Simulation summary

- VTe2 (R3m), sheet, 3 layers: vdW-DF2 electron work function 5.20 eV [measured: VTe2 (P-3m1): work function = 4.7 eV (film, 1 layer, (001) face, 300 K, synchrotron photoemission)]
- InSn₂(001) surface (I4/mmm, tetragonal), 22.1 Å slab: r2SCAN electron work function 4.13 eV
- D019 Ti₃In(101̄0) surface (P6₃/mmc, hexagonal), 5.1 Å slab: r2SCAN electron work function 3.96 eV
- TaCo2Al5 (I4/mmm), (100) surface, 9.7 Å film: r2SCAN electron work function 4.67 eV
- FeTi2Si2 (P4/mbm), (100) surface, 9.0 Å film: r2SCAN (remark: doubtful) electron work function 4.03 eV
- Hf₃ZnO(110) surface (Cmcm, orthorhombic), 6.4 Å slab: r²SCAN+D3(BJ)-ATM electron work function 3.57 eV
- La₃Pt₂NiZnSn₂(010) surface (Amm2, orthorhombic), 12.9 Å slab: r2SCAN electron work function 2.59 eV
- NiIn6Bi2 (P-62m), (10-10) surface, 20.6 Å film: HISS electron work function 4.27 eV
- L12 TaRh₃(111) surface, 4.4 Å slab: vdW-DF3-opt1 electron work function 5.13 eV
- LuPb₂(101) surface (I4/mmm, tetragonal), 7.3 Å slab: MS-B86bl electron work function 3.39 eV
- ZrTaIr₂(110) surface (P4/mmm, tetragonal), 4.2 Å slab: r²SCAN+SOC electron work function 4.10 eV
- HfZrTaSe₆ (R3, rhombohedral), free-standing 2D crystal, 1L: r²SCAN+D3(BJ) electron work function 5.02 eV
- YbNiGa(001) surface (Pnma, orthorhombic), 14.7 Å slab: r2SCAN electron work function 2.66 eV
- Y₅Bi₄Te(110) surface (I4/m, tetragonal), 13.9 Å slab: r2SCAN electron work function 3.54 eV
- Pd2Ge3 (Pnma), (001) surface, 6.3 Å film: r2SCAN electron work function 4.49 eV
- TiMn₂Ga₅(100) surface (I4/mmm, tetragonal), 7.6 Å slab: vdW-DF-C09 electron work function 4.37 eV
- RhPt₅, (100)-oriented slab, ~10 Å thick, outermost Pt replaced by Ni: HSE06 (remark: doubtful) electron work function 4.14 eV
- Pt₃Zn₂, (0001)-oriented slab, around 11 Å thick, {111} surface in the parent cubic setting, substitutional Rh on the outermost Pt sites: r2SCAN electron work function 5.14 eV
- Sc₂CuS, (110)-oriented slab, ca. 10 Å thick, in the ordered crystal's own setting: BEEF-vdW electron work function 3.24 eV
- Ti₅In₂Bi(100) surface (I4/mmm, tetragonal), 10.4 Å slab: HSE06 electron work function 4.11 eV
- scandium oxyiodide, N dopant on an O site (N(O)) (site 2 of 2) in a sheet, 1/8 substitution: r2SCAN (remark: doubtful) electron work function 6.28 eV
- Pd₂CuAl₃(110) surface (P4/mmm, tetragonal), 8.6 Å slab: TM electron work function 4.72 eV
- La₂SbSe(112̄0) surface (R3̄m, rhombohedral), 6.6 Å slab: HSEsol electron work function 3.19 eV
- NbPt₃Al₂(101) surface (P4/mmm, tetragonal), 5.5 Å slab: PBEsol electron work function 4.60 eV
- Ti₂Pd₂GaSb(110) surface (I4̄2d, tetragonal), 4.3 Å slab: N12 electron work function 3.78 eV
- La₆NO₅(010) surface (C2/m, monoclinic), 16.3 Å slab: BEEF-vdW electron work function 2.87 eV
- CoMnS3 (P21/m), (010) surface, 6.5 Å film: r2SCAN (remark: doubtful) electron work function 5.45 eV
- fcc cobalt metal(111) surface, 4.0 Å slab: PBEsol+SOC electron work function 5.15 eV [measured: Co (fcc, Fm-3m): work function = 5 eV]
- niobium diphosphide(110) surface (C2/m, monoclinic), 6.0 Å slab: PBEsol electron work function 4.93 eV
- ScHfTi₂Sb₂(100) surface (I4mm, tetragonal), 7.9 Å slab: r²SCAN+SOC electron work function 3.90 eV
- BaGa₃Al(100) surface (I4mm, tetragonal), 9.1 Å slab: r2SCAN electron work function 3.52 eV
- dihafnium silicide(101̄0) surface (P6̄2m, hexagonal), 18.8 Å slab: HSE06 electron work function 3.85 eV